DFT results

| formula | space group | case | functional | result | lab value |
|---|---|---|---|---|---|
| NaLaCu2P2 | P-3m1 | - | r²SCAN | heat of formation -0.83 eV/atom | - |
| (H3O)2NaAl3F12 | R-3m | - | GW (G₀W₀@r2SCAN) | computed VBM–CBM gap 12.82 eV | - |
| LiPO3 | C2/c | - | HSE | volume 11.3 Å³/atom | LiPO3 (P21/c): volume 11.91 Å³/atom (diffraction) |
| Ag2TiBr6 | R-3 | - | r2SCAN+rVV10 | volume 26.8 Å³/atom | - |
| Ti2RhIrBi2 | P-4m2 | compare: mixture | GGA-PBE | V_atom (PBE) 20.77 Å³/atom; GGA-PBE formation energy E_form -0.472 eV/atom | - |
| Mn2Ni2SiSb | I-42d | - | r²SCAN | volume 15.3 Å³/atom | - |
| Mg6FeO8 | Fm-3m | - | r2SCAN+U | magnetic moment per atom 0.00 μB per atom | - |
| Sc3SbI6 | P-6 | - | rev-vdW-DF2 | volume 38.5 Å³/atom | - |
| Ag2Lu2MgTe5 | R3m | - | r2SCAN+rVV10 | magnetic moment per atom 0.00 μB per atom | - |
| alpha-Ta2C | - | - | GGA-PBE | volume 14.0 Å³/atom | volume 13.77 Å³/atom (293 K, diffraction) |
| CaO6 | I-42d | - | r²SCAN | maximum magnetic moment on an individual atom 0.31 μB; Js 0.00 T; lowest energy among non-FM spin configurations, referenced to FM -6 meV per magnetic atom | - |
| Zr3N3SF | R-3m | - | r2SCAN+rVV10 | volume 13.9 Å³/atom | - |
| RbCr(C2O4)2·2H2O | C2/m | - | r²SCAN | magnetic moment per atom 0.00 μB per atom | - |
| AgCrF5 | C2/c | - | r2SCAN+U | magnetic moment per atom 0.57 μB per atom | - |
| RbRa2SbBr2 | P63/mmc | - | r2SCAN+rVV10 | density 5.08 g/cm^3; energy relative to competing phases 46 meV atom⁻¹; cohesive energy of the solid 3.41 eV/atom | - |
| LiGaP2S6 | P-31c | - | r2SCAN+rVV10 | volume 19.8 Å³/atom | - |